Computed values

compound, space group, system, method, remark, result, measured
CdSb2, I4122, +1.5% biaxial strain in the (110) plane, hybrid DFT (HSE06), -, calculated minimum direct band gap 0.701 eV, -
HgZn3Te4, "R3m, No. 160", -, DFT-LDA, -, calculated energy band gap 0.50 eV, -
Al3As2Sb, I-4m2, -1.5% biaxial strain in the (001) plane, hybrid DFT (HSE06), -, calculated energy band gap 1.66 eV, -
Nb4CN3, "P2/m, No. 10", -, DFT (PBEsol), -, electron-phonon resistivity at 300 K 17.9 μΩ-cm, -
K2ZnO2, "I4/mmm, No. 139", -, OFR2, doubtful, hole eff. mass (directional harmonic avg.) 2.533 m0, -
Pd5AgTe, "P4/mmm, No. 123", -, DFT (r2SCAN), -, phonon-limited basal-plane resistivity at 300 K 10.84 μΩ-cm; phonon contribution to the c-axis resistivity at 300 K 7.686 μΩ-cm; electron-phonon interaction constant lambda 0.201; electron mean free path at 300 K 15.64 nm, -
VZn3, "Fmmm, No. 69", -, PBEsol+SOC, -, "near-Fermi-level density of states (DOS, window half-width ≈ 0.4 eV) 0.723 states/eV per atom; highest spin magnetic moment among all atomic sites 1.990 μB; highest atom-resolved orbital moment m_L in absolute value 0.046 μB", -
Ti3Al, "I4/mmm, No. 139", -, DFT (PBEsol), -, electron-phonon resistivity at 300 K 48.0 μΩ-cm, Ti3Al (P63/mmc): resistivity = 210 μΩ cm
B4P2AsSb, "P-4m2, No. 115", "-4.5% strain along [001], no Poisson relaxation", DFT (r2SCAN), -, strain-induced change in total energy 26.54 meV/atom; tension-positive uniaxial stress -13.91 GPa, -
RhPdO2, "R-3m, No. 166", uniaxially strained by -2% along [11-20], DFT (r2SCAN), -, c-axis lattice parameter 18.17 Å; crystal density 8.389 g cm⁻³; mean nearest-neighbour distance 2.004 Å; minimum first-shell distance around O 1.999 Å; largest O–ligand distance in the first coordination shell 2.029 Å; average strain perpendicular to the loading direction 0.625 %, "unstrained RhPdO2 (R-3m): a = 3.021, c = 18.083 Å (powder X-ray diffraction)"
Ta4AlGe, "I422, No. 97", -, DFT (r2SCAN), -, a-axis length 6.283 Å; c-axis lattice parameter 5.120 Å; crystal density 13.53 g cm⁻³; mean nearest-neighbour distance 2.646 Å, -
NiPtAg2O4, "P2/m, No. 10", uniaxially strained by +3% along [010], PET-OMat-S (machine-learned potential), -, strain-induced change in total energy 5.745 meV/atom; tension-positive uniaxial stress 4.414 GPa, -
Rb5KSOTe, "P4mm, No. 99", -, DFT (PBEsol), -, ΔH_f -0.95 eV per atom, -
HfTiZr2S6Se2, Cm, -, optPBE-vdW, -, ΔH_f -1.58 eV per atom, -
NbWSSe3, P3m1, at 4 GPa, rVV10, -, volume per atom 20.0 Å3/atom, -
HfMn2Pt9, "P-3m1, No. 164", -, DFT (PBEsol), -, crystal density 18.84 g cm⁻³; mean nearest-neighbour distance 2.750 Å; a-axis length 5.536 Å; c-axis lattice parameter 6.787 Å; average distance from the Hf site to its 12 nearest neighbors 2.778 Å, -